{"compound": "orthorhombic Zn2HgSeTe2 (100) surface", "space_group": "No. 44", "system": "6.4 Å film", "method": "PBE", "remark": "doubtful: it includes the strain energy of another functional's geometry", "surface energy σ [J/m2]": 0.26}
{"compound": "orthorhombic iron cobalt boride (FeCoB2)", "space_group": "No. 31", "system": "neutral Co vacancy, 32-atom cell", "method": "PBE", "average nearest-neighbor outward relaxation at the defect site [Å]": -0.019, "maximum host-atom displacement Δr_max [Å]": 0.059}
{"compound": "tetragonal scandium nickel silicide (ScNi2Si2)", "space_group": "No. 139", "method": "PW91", "electronic density of states near the Fermi level (within about 0.4 eV) [states/eV per atom]": 0.642}
{"compound": "monoclinic ordered GeSe0.5Te0.5", "space_group": "No. 8", "method": "HSE06", "calculated direct band gap [eV]": 1.008}
{"compound": "trigonal ordered W0.5Mo0.5SeTe", "space_group": "No. 156", "system": "Bi dopant on a W site, under +2.25% of biaxial strain in the (0001) plane, 1 in 4", "method": "PBE", "remark": "doubtful: it includes the strain energy of another functional's geometry", "substitution energy E_sub [eV]": 3.60}
{"compound": "α-Ga2O3", "space_group": "R-3c", "system": "Si substituting for Ga, 1 in 16", "method": "PET-OMat-S (machine-learned potential)", "substitution energy E_sub [eV]": -0.87}
{"compound": "gamma-tin(II) fluoride (001) surface", "system": "8.2 Å film", "method": "HSE06@PBE", "calculated direct band gap [eV]": 5.206}
{"compound": "cubic AuBi2 intermetallic", "space_group": "No. 225", "system": "(111) facet, 16.4 Å film", "method": "PBE", "remark": "doubtful", "electronic density of states near the Fermi level (within about 0.2 eV) [states/eV per atom]": 0.479}
{"compound": "Sc2TaNbN4O2", "space_group": "Amm2", "method": "revPBE", "remark": "doubtful", "directionally averaged hole effective mass (harmonic mean) [m₀]": 0.525}
{"compound": "monoclinic BiCdS2Br (100) surface", "space_group": "No. 12", "system": "19.9 Å film", "method": "MACE-MPA-0+D3(BJ) (machine-learned potential)", "surface energy σ [J/m2]": 0.54}
{"compound": "tetragonal magnesium metaniobate (MgNb2O6)", "space_group": "No. 113", "system": "(100) facet, 4.8 Å film", "method": "PBE", "electron affinity χ [eV]": 4.20}
{"compound": "PtCu5", "space_group": "P-3m1", "system": "(10-10) surface, 4.5 Å film", "method": "MEAM (force field)", "surface energy σ [J/m2]": 1.38}
{"compound": "InAlO3", "space_group": "R3c", "system": "(11-20) surface, 10.2 Å film", "method": "LDA", "mean NN distance [Å]": 1.900, "film thickness measured between the outermost atomic centers [Å]": 9.453, "shortest nearest-neighbor distance [Å]": 1.800}
{"compound": "monoclinic ordered AlP0.5As0.5", "space_group": "No. 6", "method": "HSE06", "calculated max. energy gap near EF [eV]": 2.021, "calculated electronic gap between occupied and empty levels [eV]": 2.021}
{"compound": "paramelaconite (Cu4O3)", "system": "neutral interstitial O, 28-atom cell", "method": "PBEsol", "remark": "doubtful", "net spin magnetization integrated over the cell [Bohr magnetons]": 2.21}
{"compound": "TeO2", "space_group": "P43212", "system": "(101) surface, 8.1 Å film", "method": "r2SCAN+D4", "electron affinity χ [eV]": 3.62}
{"compound": "NbWSe3Te", "space_group": "Pm", "system": "As substituting for Te (next to 3 W), 1 in 4", "method": "PBE+D3(BJ)", "substitution energy E_sub [eV]": 0.74}
{"compound": "fluorite-type cobalt disilicide", "space_group": "No. 225", "system": "neutral antisite Co on the Si sublattice, 24-atom cell, Co-rich", "method": "SevenNet-l3i5 (machine-learned potential)", "defect formation energy [eV]": 0.58}
{"compound": "orthorhombic perovskite sodium tantalum oxide (001) surface", "space_group": "No. 62", "system": "5.5 Å film", "method": "PBEsol", "mean NN distance [Å]": 1.964, "film thickness measured between the outermost atomic centers [Å]": 4.658, "shortest nearest-neighbor distance [Å]": 1.810}
{"compound": "CuPt-type GaAs0.5Sb0.5 (11-20) surface", "system": "4.2 Å film", "method": "LDA", "VBM depth below vacuum [eV]": 5.20}
{"compound": "InGa2Al2As5", "space_group": "Cm", "system": "(010) surface, 4.1 Å film", "method": "PBE+D3(BJ)", "calculated Eg [eV]": 1.73}
{"compound": "monoclinic ordered Sn0.5Ge2Si0.5N4", "space_group": "No. 12", "system": "C dopant on a N site (next to 3 Ge and 1 Si), 6.25% C", "method": "r2SCAN", "highest spin moment of any atom [Bohr magnetons]": 0.317}
{"compound": "Sb4SeSTe4", "space_group": "Pm", "method": "PBE", "longitudinal wave velocity of the polycrystalline aggregate [km s⁻¹]": 2.115, "vt (polycrystal) [km s⁻¹]": 1.253, "Debye temperature ΘD from the average sound velocity [K]": 128.8}
{"compound": "rhombohedral Mn3ZnMgLiO8", "space_group": "No. 160", "method": "PBE", "remark": "doubtful: it includes the strain energy of another functional's geometry", "formation energy referenced to the R3m phases of LiMg2Mn3O8 and LiZn2Mn3O8 [meV/atom]": -17.39}
{"compound": "orthorhombic vanadium(III) oxide chloride (VOCl)", "space_group": "No. 59", "system": "isolated sheet, 1 layer", "method": "LDA+U", "VBM depth below vacuum [eV]": 6.79}
{"compound": "hexagonal magnesium cadmium zinc telluride (MgCdZnTe3)", "space_group": "No. 186", "system": "(10-10) facet, 11.6 Å film", "method": "PBE", "VBM depth below vacuum [eV]": 5.29}
{"compound": "orthorhombic cobalt platinum silicide (CoPtSi2)", "space_group": "No. 26", "method": "r2SCAN", "lattice constant a [Å]": 3.384, "lattice parameter b [Å]": 5.915, "lattice parameter c [Å]": 5.273}
{"compound": "rhombohedral zinc silicon nitride (ZnSiN2)", "space_group": "No. 160", "system": "neutral Si vacancy, 28-atom cell, from the pure elements", "method": "PBE+D3(BJ)", "defect formation energy [eV]": 5.37}
{"compound": "hexagonal NbMoS2Se2", "space_group": "No. 187", "method": "PBE+D3(BJ)", "electronic density of states near the Fermi level (within about 0.4 eV) [states/eV per atom]": 0.397}
{"compound": "rhombohedral ordered AlP0.6As0.4 (11-20) surface", "space_group": "No. 160", "system": "3.9 Å film", "method": "MACE-MPA-0 (machine-learned potential)", "surface energy σ [J/m2]": 0.68}
{"compound": "monoclinic molybdenum tetraphosphide (MoP4)", "space_group": "No. 15", "method": "PBEsol", "lattice constant a [Å]": 5.294, "lattice parameter b [Å]": 11.12, "lattice parameter c [Å]": 5.778, "ρ_calc [g/cc]": 4.584, "mean NN distance [Å]": 2.238, "conventional unit cell angle β [deg]": 110.5, "lab value": "a = 5.313, b = 11.139, c = 5.82 Å (on the paper's own axes)"}
{"compound": "cubic Ca4Cl5F3", "space_group": "No. 215", "method": "r2SCAN", "remark": "doubtful", "directionally averaged hole effective mass (harmonic mean) [m₀]": 1.018}